{"formula": "trigonal intermetallic TiAgAl₃", "sg": "P3m1, trigonal", "case": "at p = 15 GPa", "xc": "LAK", "calculated band gap [eV]": 0.00}
{"formula": "orthorhombic ScAuSnS₃ (scandium gold tin sulfide)", "sg": "Cmcm, orthorhombic", "xc": "r2SCAN", "atomic volume [Å3/atom]": 22.4}
{"formula": "tetragonal intermetallic Cr₃Pt₂Pd₅", "sg": "P4/mmm, tetragonal", "xc": "PET-OMat-S (machine-learned potential)", "atomic volume [Å3/atom]": 14.2}
{"formula": "tetragonal intermetallic RuAl₂", "sg": "I4/mmm, tetragonal", "case": "-1.5% (100) biaxial strain", "xc": "PET-OMat-S (machine-learned potential)", "E(ε) − E(0) [meV per atom]": 5.647, "mean in-plane stress σ∥ (positive = tensile) [GPa]": -4.394}
{"formula": "cubic caesium hexafluoroplatinate(IV)", "sg": "Fm3̄m, cubic", "case": "in the unit cell of Cs₂NiF₆", "xc": "vdW-DF", "remark": "doubtful", "hole effective mass (harmonic mean over directions) [m_e]": 9.033}
{"formula": "tetragonal CrZr₂NbN₄ (chromium zirconium niobium nitride)", "sg": "I4̄m2, tetragonal", "xc": "PET-OMat-S (machine-learned potential)", "remark": "without LO-TO splitting", "ω_max(Γ) [cm-1]": 549}
{"formula": "tetragonal AlBN₂", "sg": "P4̄m2, tetragonal", "case": "+3% biaxial (110) strain at constant perpendicular cell length", "xc": "PBEsol", "εs": 10.7}
{"formula": "tetragonal intermetallic TiPd₂", "sg": "I4/mmm, tetragonal", "xc": "PBEsol", "electronic density of states near the Fermi level (within about 0.2 eV) [states/eV per atom]": 0.698, "average band velocity magnitude at EF [10⁵ m/s]": 3.280}
{"formula": "ZrCr2AlC2", "sg": "P63/mmc", "case": "on the lattice of TiCr2AlC2", "xc": "r2SCAN+rVV10", "electronic density of states near the Fermi level (within about 0.4 eV) [states/eV per atom]": 0.732}
{"formula": "orthorhombic distrontium divanadate", "sg": "Cmcm, orthorhombic", "xc": "PBEsol", "remark": "doubtful", "hole effective mass (harmonic mean over directions) [m_e]": 1.650}
{"formula": "triclinic C₁₄H₁₆Cl₂N₂O₆", "sg": "P1̄, triclinic", "case": "at p = 8 GPa", "xc": "r2SCAN+D3(BJ)", "calculated band gap [eV]": 1.48}
{"formula": "trigonal In₃Ga₄BP₈", "sg": "P3m1, trigonal", "xc": "PBEsol", "formation energy from the elements [eV atom⁻¹]": -0.16}
{"formula": "Sr2LaTaO6", "sg": "C2/m", "case": "-1% biaxial strain in the (001) plane", "xc": "PBEsol", "electron effective mass m* [m_e]": 0.74}
{"formula": "Gd3Pt2AuIn3", "sg": "P-62m", "xc": "SevenNet-l3i5 (machine-learned potential)", "C44 [GPa]": 29.96, "ν_VRH": 0.381, "polycrystalline longitudinal sound velocity [km s⁻¹]": 3.225, "transverse elastic wave velocity in the polycrystal [km s⁻¹]": 1.414, "θD^el [K]": 167.5}
{"formula": "germanium-III", "case": "+3% (100) biaxial strain", "xc": "r2SCAN", "atomic volume [Å3/atom]": 22.0, "expt.": "unstrained Ge (P43212): volume = 20.45 Å³/atom (diffraction)"}
{"formula": "ZnCdMnNbO6", "sg": "P1", "case": "spins ferromagnetic", "xc": "HSE06", "magnetization M [μB per atom]": 0.40}
{"formula": "monoclinic intermetallic Rh₃Co₄Ni", "sg": "Pm, monoclinic", "xc": "PBEsol", "electronic density of states near the Fermi level (within about 0.2 eV) [states/eV per atom]": 1.442, "spin polarization P close to the Fermi level [%]": -16.53, "largest on-site spin moment [Bohr magnetons]": 1.760}
{"formula": "Mg2ScNi9", "sg": "R-3m", "xc": "PBEsol", "unit-cell parameter a [Å]": 4.711, "unit-cell edge length c [Å]": 23.32, "D_calc [g cm⁻³]": 6.909, "mean NN distance [Å]": 2.446}
{"formula": "Au7Ni2Sn2Sb", "sg": "P-3m1", "xc": "PBEsol", "atomic volume [Å3/atom]": 19.0}
{"formula": "orthorhombic B₈P₆SbAs", "sg": "Amm2, orthorhombic", "case": "uniaxial strain ∥ [001]: -1.2%", "xc": "GLLB-SC", "electron effective mass m* [m_e]": 0.30}
{"formula": "Ge2HfSiO8", "sg": "Pmmm", "case": "on the lattice of Ge2TiSiO8", "xc": "LDA", "calculated band gap [eV]": 1.83}
{"formula": "orthorhombic HfSi₄C₃Ge₂", "sg": "Imm2, orthorhombic", "xc": "rev-vdW-DF2", "electronic density of states near the Fermi level (within about 0.2 eV) [states/eV per atom]": 0.240}
{"formula": "trigonal BaRhSO₆", "sg": "P312, trigonal", "xc": "PBEsol", "magnetization M [μB per atom]": 0.11}
{"formula": "trigonal Al₂MoO₆ (aluminum molybdenum oxide)", "sg": "P3̄1m, trigonal", "xc": "PBEsol", "bulk elastic modulus [GPa]": 249}